DFT results

According to HSE06, orthorhombic CdAl2Te4 [Pmm2] has a calculated band gap of 1.35 eV. At the PBE0 level, monoclinic LuZnF5 [C2/c] shows a calculated band gap of 8.23 eV. At the HSE06 level, tetragonal CaMg3Ge4As8 [P-4] shows a calculated band gap of 1.45 eV. According to HSE06, orthorhombic NaGe3P3 [Pmc2_1] has a calculated band gap of 2.01 eV. In experiments on NaGe3P3 (Pmc21), the optical gap is 2.06 eV (at an unstated temperature, by diffuse reflectance). According to r2SCAN, Cu6AgZn6 [I4/mmm] has a calculated band gap of 0.00 eV. According to HSE06, cubic KTaO3 has a calculated band gap of 3.59 eV. As measured, KTaO3 (Pm-3m) has a band gap of 3.6 eV (perovskite). According to HSE06+D3, Na4CaBi2 [I-42d] has a calculated band gap of 0.99 eV. At the r2SCAN level, cubic Ca3InO4 [Fm-3m] shows a calculated band gap of 1.27 eV. At the r2SCAN level, orthorhombic LiTi2N3 [Cmcm] shows a calculated band gap of 0.14 eV. According to DD-r2SCANH with spin-orbit coupling, rhombohedral RbTlSe [R3m] has a calculated band gap of 2.28 eV. According to HSE06, Ge(SO4)2 [C2/c] has a calculated band gap of 6.07 eV. At the r2SCAN level, orthorhombic TiV4B6 [Cmmm] shows a calculated band gap of 0.00 eV. According to HSE06, cubic ThCoSb [F-43m] has a calculated band gap of 1.14 eV. At the r2SCANh level, triclinic Mg4TiN4 [P-1] shows a calculated band gap of 2.87 eV. According to HSE06, monoclinic LiLa3Ti2O9 [P2_1/c] has a calculated band gap of 4.82 eV. At the DD-RSH-CAM level, TiV2O7 [Pa-3] shows a calculated band gap of 4.90 eV. According to HSE06, rhombohedral Ba3Y4O9 [R32] has a calculated band gap of 4.79 eV. In experiments on Ba3Y4O9 (R3), the band gap is 5.59 eV (powder, diffuse reflectance). According to HSE06, WO2(SeO3) [P21/c] has a calculated band gap of 3.57 eV. According to HSE06, rhombohedral In2S15 [R3] has a calculated band gap of 2.66 eV. According to HSE06, MgZnSe2 [Pmc21] has a calculated band gap of 2.94 eV. According to HSE06+D3, hexagonal Si2S [P6_3/mmc] has a calculated band gap of 0.08 eV. At the HSE06 level, trigonal MgZn2As2 [P-3m1] shows a calculated band gap of 0.70 eV. At the HSE06 level, orthorhombic TlGaAl2As4 [Pmn2_1] shows a calculated band gap of 1.24 eV. According to HSE06, delafossite CuScO2 [R-3m] has a calculated band gap of 3.63 eV. In the lab, it shows an optical gap of 3.88 eV (3-layer polytype, powder, UV-vis absorption spectra).